DFT results

WN2 (P-6m2), +2% uniaxial strain along [1-100] / DFT (r2SCAN) / mean atomic volume: 9.6 Å3/atom [experimental value: unstrained WN2 (R-3m): volume 13.18 Å³/atom (diffraction)]
Rb2SiF6 (Fm-3m) / DFT (PBEsol) / mean atomic volume: 16.5 Å3/atom
NaSbSTe (Pmm2) / PET-OMAD-S (machine-learned potential) / mean atomic volume: 25.5 Å3/atom
rock-salt AlN / PET-OMAD-S (machine-learned potential) / mean atomic volume: 8.3 Å3/atom [experimental value: AlN (P63mc): volume 10.43 Å³/atom (diffraction)]
D022 TiAl3 (I4/mmm) / DFT (LDA) / mean atomic volume: 15.0 Å3/atom
YZn5 (P6/mmm) / DFT (LDA) / mean atomic volume: 15.5 Å3/atom [experimental value: volume 17.00 Å³/atom (diffraction)]
RhFe (Cmmm) / PET-OMat-S (machine-learned potential) / mean atomic volume: 13.5 Å3/atom [experimental value: RhFe (Pm-3m): volume 13.41 Å³/atom (diffraction)]
B5NP4 (Cm), uniaxially strained by -1% along [010] / GFN1-xTB (tight binding) / mean atomic volume: 10.5 Å3/atom
TaMn3B4 (Pm) / DFT (PBE) / mean atomic volume: 9.1 Å3/atom
Ru3PtRh2 (P3m1), -2% biaxial strain in the (0001) plane / PET-OMat-S (machine-learned potential) / mean atomic volume: 13.8 Å3/atom
Sc2InHf2N5 (R-3m) / LAK / mean atomic volume: 13.3 Å3/atom
CsRbIn2Cl6 (F-43m) / DFT (r2SCAN) / mean atomic volume: 33.0 Å3/atom